Calculated properties

At the DFT-LDA level, gallium phosphide (GaP) (P6₃mc) (P = 10 GPa) shows a static dielectric constant κ of 11. Experimentally, GaP (zincblende, F-43m) at ambient pressure has a static permittivity of 11 (300 K). According to DFT (r2SCAN), strontium zirconium titanium oxide (Sr₂ZrTiO₆) (I4/m) (-0.5% uniaxial deformation along [001]) has a static dielectric constant κ of 76. At the DFT (PBEsol) level, BaLaAlO4 (I4mm) shows a static dielectric constant κ of 27. According to DFT (PBEsol), HfGeO₄ (P4̄2₁m) has a static dielectric constant κ of 24. According to DFT (PBEsol), alumotantite (AlTaO₄) has a static dielectric constant κ of 31. According to DFT (PBEsol), alpha-Na₂MoO₄ ((001) in-plane biaxial strain of +2%, no out-of-plane cell relaxation) has a static dielectric constant κ of 7. As measured, unstrained Na2MoO4 (Fd-3m) has a static permittivity of 4.1 (ceramic, microwave, 13.394 GHz). According to DFT (PBE), rock-salt GaN (Fm3̄m) has a static dielectric constant κ of 71. As measured, GaN (wurtzite, P63mc) has a static permittivity of 10 (average). At the DFT (PBE) level, zinc telluride (ZnTe) (+1% biaxial strain parallel to (111)) (remark: doubtful) shows a static dielectric constant κ of 12. Experimentally, unstrained ZnTe (zincblende, F-43m) has a static permittivity of 10.1 (single crystal). According to DFT (PBEsol), scandium bismuth aluminum oxide (ScBi₂AlO₆) (R3̄) has a static dielectric constant κ of 63. According to DFT (PBE), hafnium zirconium oxide (HfZrO₄) (P4̄2₁m) has a static dielectric constant κ of 34. Experimentally, Hf0.5Zr0.5O2 (orthorhombic Pca2_1 (ferroelectric), Pca21) has a static permittivity of 32 (film, 10 nm, 300 K, capacitance-electric field measurement). At the r2SCAN+D4 level, magnesium gallium aluminum selenide (MgGaAlSe₄) (I4̄) (P = 4 GPa) shows a static dielectric constant κ of 8. According to DFT (PBEsol), Al₂PAs (R3m) has a static dielectric constant κ of 11.